Computed values

aluminum antimonide [F-43m] by evGW0@r2SCAN -> computed lowest direct band-gap energy E_dir 2.606 eV [experiment: smallest direct gap = 2.32 eV]
LaInO3 [P21/m] by DFT (LDA) -> computed lowest direct band-gap energy E_dir 2.775 eV
Al5PBi2Sb2 [R3m], +0.8% biaxial strain in the (0001) plane by DFT-HSE06 -> computed lowest direct band-gap energy E_dir 0.386 eV
magnesium silver tin selenide (MgAg2SnSe4) [I-4] by GW (G0W0@r2SCAN) -> computed lowest direct band-gap energy E_dir 1.311 eV
chalcopyrite CuGaTe2 [I-42d] by LC-ωPBE+SOC -> computed lowest direct band-gap energy E_dir 5.245 eV [experiment: band gap = 1.23 eV (chalcopyrite)]
gold lanthanum oxide (AuLaO2) [R-3m] by optB88-vdW -> computed lowest direct band-gap energy E_dir 2.828 eV
Hg2Zn2SeS3 [P1], fixed Zn2Cd2SeS3 cell by DD-r2SCANH -> computed lowest direct band-gap energy E_dir 1.473 eV
chalcopyrite-type zinc tin phosphide, +2% (001) biaxial strain by B3LYP -> computed lowest direct band-gap energy E_dir 1.770 eV [experiment: unstrained ZnSnP2 (chalcopyrite, I-42d): band gap = 1.66 eV (at Γ)]
Cd2GeSe4 [I-42m], +2.4% (001) biaxial strain by DFT-HSE06 -> computed lowest direct band-gap energy E_dir 2.323 eV
strontium yttrium fluoride (SrY2F8) [C2/m], -0.5% [001] uniaxial strain by DFT-HSE06 -> computed lowest direct band-gap energy E_dir 9.468 eV
CsNa2InCl6 [R3] by DFT-HSE06 -> computed lowest direct band-gap energy E_dir 5.091 eV
indium monosulfide [R-3m], strained +1.5% in shear between [11-20] and [0001] by mTASK -> computed lowest direct band-gap energy E_dir 2.309 eV [experiment: unstrained InS (orthorhombic, Pnnm): smallest direct gap = 2.58 eV (single crystal, 10 K, optical absorption)]
CsInF3 [Fm-3m] by DFT-PBEsol -> computed lowest direct band-gap energy E_dir 3.051 eV
cesium rubidium lanthanum oxide (CsRbLa2O4) [P-6m2] by DD-RSH-CAM -> computed lowest direct band-gap energy E_dir 5.722 eV
spinel CdIn2O4 [Fd-3m], -0.5% uniaxial strain along [001] by BLYP -> computed lowest direct band-gap energy E_dir 1.223 eV
AlSbO3 [R3m] by DFT-HSE06 -> computed lowest direct band-gap energy E_dir 4.311 eV
InAlP2 [P3m1], -2.25% uniaxial strain along [0001], other dimensions held by QSGW -> computed lowest direct band-gap energy E_dir 2.741 eV [experiment: Al0.5In0.5P (alloy, F-43m): smallest direct gap = 2.61 eV (film, 6e+17 carriers per cm³, p-type cladding layer in laser structure, photoreflectance)]
K3GeSe3 [C2/m], -3.6% biaxial strain in the (010) plane by GW (G0W0@r2SCAN) -> computed lowest direct band-gap energy E_dir 3.784 eV
lithium cadmium tin bromide (Li2CdSnBr6) [R3] by GW (G0W0@r2SCAN) -> computed lowest direct band-gap energy E_dir 4.225 eV
silver yttrium bismuth telluride (Ag2YBiTe4) [P2/m], fixed Na2YBiTe4 cell by mBJ -> computed lowest direct band-gap energy E_dir 1.053 eV
CdAg2GeSe4 [I-42m], fixed Ag2CdSnSe4 cell by DFT-HSE06 -> computed lowest direct band-gap energy E_dir 0.771 eV
Cs2Au2HfSe3S [P1] by ωB97X -> computed lowest direct band-gap energy E_dir 6.662 eV
hafnium tin oxide (HfSn3O8) [Pm] by r2SCAN50 -> computed lowest direct band-gap energy E_dir 7.566 eV
MgPbSSe [P63mc], at a pressure of 1 GPa by DFT-HSE06 -> computed lowest direct band-gap energy E_dir 2.695 eV